Simulation summary

According to r²SCAN, tetragonal BaAuGe3 [I4mm, tetragonal] has a formation energy of -0.5 eV atom⁻¹.
According to HSE06, orthorhombic Nb5Pd [Cmmm, orthorhombic] (+2% isotropic strain within the (010) plane) has a V/N of 18 Å³/atom.
According to HSE06, cubic ZrIrCoAl [F-43m, cubic] has a C44 of 109.1 GPa, a largest local spin magnetic moment μ_spin of 1.614 Bohr magnetons, a νH of 0.284, a polycrystalline longitudinal sound velocity of 5.486 km s⁻¹, an aggregate shear-wave velocity VS of 3.011 km s⁻¹ and a Debye temperature (elastic) of 403.4 K.
At the HSE06 level, tetragonal AuInSb2 [P4mm, tetragonal] shows a formation energy of 0.1 eV atom⁻¹.
At the PBEsol level, hexagonal KNaTe [P-62m, hexagonal] shows a V/N of 33 Å³/atom. When KNaTe (Pnma) is measured, the volume is 33.78 Å³/atom (diffraction).
At the PET-OMAD-S (machine-learned potential) level, CdTa2O6 [C2/m] shows a modulus of rigidity (Hill average) of 47.95 GPa, a Hill-averaged Young's modulus of 126.2 GPa, a νH of 0.316, a polycrystalline longitudinal sound velocity of 4.738 km s⁻¹, an aggregate shear-wave velocity VS of 2.459 km s⁻¹ and a Debye temperature (elastic) of 346.1 K.
According to HSE06, tetragonal Ta5Pd2 [I4/mmm, tetragonal] has a calculated band gap of 0.0 eV.
At the HSE06 level, tetragonal Y2IrAgC [P4/mmm, tetragonal] shows a V/N of 19 Å³/atom.
According to r²SCAN, trigonal Mg4SiGeO8 [P3m1, trigonal] has an εs of 8.
According to PBEsol, monoclinic Sn2ZnO3 [C2/m, monoclinic] has a lowest zone-centre optic mode frequency (negative when imaginary) of -167.5 cm-1.
According to optPBE-vdW, monoclinic CuAlSeS [Pm, monoclinic] has an electron effective mass m* of 0.75 m₀.
At the B3LYP level, hexagonal GaP (+3% isotropic strain within the (11-20) plane) shows a calculated direct gap Eg,dir of 2.335 eV. As measured, GaP (P63mc) has a band gap of 2.19 eV (nanostructure, film, 10 K, photoluminescence excitation).
At the PBEsol level, orthorhombic Na2TlPO4 [Imm2, orthorhombic] shows a formation energy of -1.9 eV atom⁻¹.
At the r²SCAN+D3(BJ) level, monoclinic MgCd2Cl6 [C2/m, monoclinic] shows a formation energy of -1.7 eV atom⁻¹.
According to r²SCAN0, 1T-HfSe2 [P-3m1, trigonal] has a calculated direct gap Eg,dir of 3.154 eV. In the lab, it shows a smallest direct gap of 2.02 eV (1T, reflectivity).
At the LDA (VWN) level, hexagonal W3VC4 [P-6m2, hexagonal] shows a density of states within about 0.2 eV of the Fermi energy of 0.396 states/eV per atom.